First-principles data

crystal & symmetry & system & method & remark & result & experiment \\
\hline
VMoN2 & Pmm2 & - & DFT (PBEsol) & - & formation energy -0.96 eV per atom & - \\
zinc blende aluminum arsenide & - & at 1 GPa & rVV10 & - & hole mass (harmonic mean over directions) 0.216 m_e & - \\
B2 RuAl & Pm-3m & - & MACE-MPA-0 (machine-learned potential) & - & volume 13.6 Å³ per atom & volume = 13.39 Å³/atom (diffraction) \\
rock salt strontium sulfide & Fm-3m & under +4.5% shear between [001] and [110] & CHGNet 0.3.0 (machine-learned potential) & - & energy relative to the unstrained cell 1.991 meV/atom; shear stress 0.508 GPa & - \\
Li8ICl7 & Fm-3m & - & PBE0@PBE & - & calculated band gap 6.87 eV & - \\
Ag3Cu3Sn2 & P-6m2 & - & DFT (PBEsol) & without LO-TO splitting & highest zone-center phonon 193 cm⁻¹ & - \\
B1 zinc oxide & - & - & WC & - & calculated band gap 0.89 eV & ZnO (P63mc): band gap = 3.4 eV \\
γ-titanium aluminide & P4/mmm & biaxial ε_∥ = -1.5%, (001) plane & PET-OMAD-S (machine-learned potential) & - & energy relative to the unstrained cell 3.422 meV/atom; mean in-plane stress, positive in tension -2.470 GPa & - \\
ordered ZnS0.5Se0.5 & P-4m2 & biaxial ε_∥ = -1%, (001) plane & DFT-LDA & - & calculated band gap 1.58 eV & - \\
YCd & Pm-3m & - & DFT (PBEsol) & - & lattice constant a 3.689 Å; density 6.661 g/cm³; mean distance to the nearest neighbour 3.194 Å & a = 3.719 Å (CsCl type, 298 K) \\
V & Im-3m & at 12 GPa & DFT-LDA & - & bulk modulus 252 GPa & V (Im-3m) at ambient pressure: bulk modulus = 161.9 GPa (298 K) \\
face-centered tetragonal indium & - & biaxial ε_∥ = +0.5%, (001) plane & r2SCAN meta-GGA & - & volume 26.4 Å³ per atom & unstrained In (I4/mmm): volume = 26.14 Å³/atom (diffraction) \\
ordered In0.5Ga0.5N & P-4m2 & - & DFT (PBEsol) & - & elastic constant C33 220.1 GPa; elastic constant C44 105.0 GPa; Poisson's ratio (Hill average) 0.298; Vickers hardness (empirical estimate) 11.16 GPa; longitudinal speed of sound in a polycrystal 6.228 km/s; transverse speed of sound in a polycrystal 3.340 km/s & - \\
ordered Si0.5Ge0.25Sn0.25 & P-4m2 & biaxial ε_∥ = -1%, (001) plane & DFT (PBEsol) & - & lattice constant a 4.034 Å; lattice constant c 5.836 Å; density 4.327 g/cm³; mean distance to the nearest neighbour 2.459 Å; shortest distance from Ge to its first shell of neighbours 2.426 Å; longest distance from Ge to its first shell of neighbours 2.426 Å & - \\
WC-type molybdenum phosphide & - & - & DFT (PBEsol) & - & density of states within about 0.2 eV of the Fermi level 0.386 states/eV per atom; mean Fermi velocity 6.273 10⁵ m/s; shear modulus (Hill average) 145.8 GPa; Young's modulus (Hill average) 363.3 GPa; elastic constant C11 366.8 GPa; elastic constant C12 132.2 GPa & - \\
zinc blende beryllium selenide & - & - & DFT (PBE) & - & volume 17.3 Å³ per atom & - \\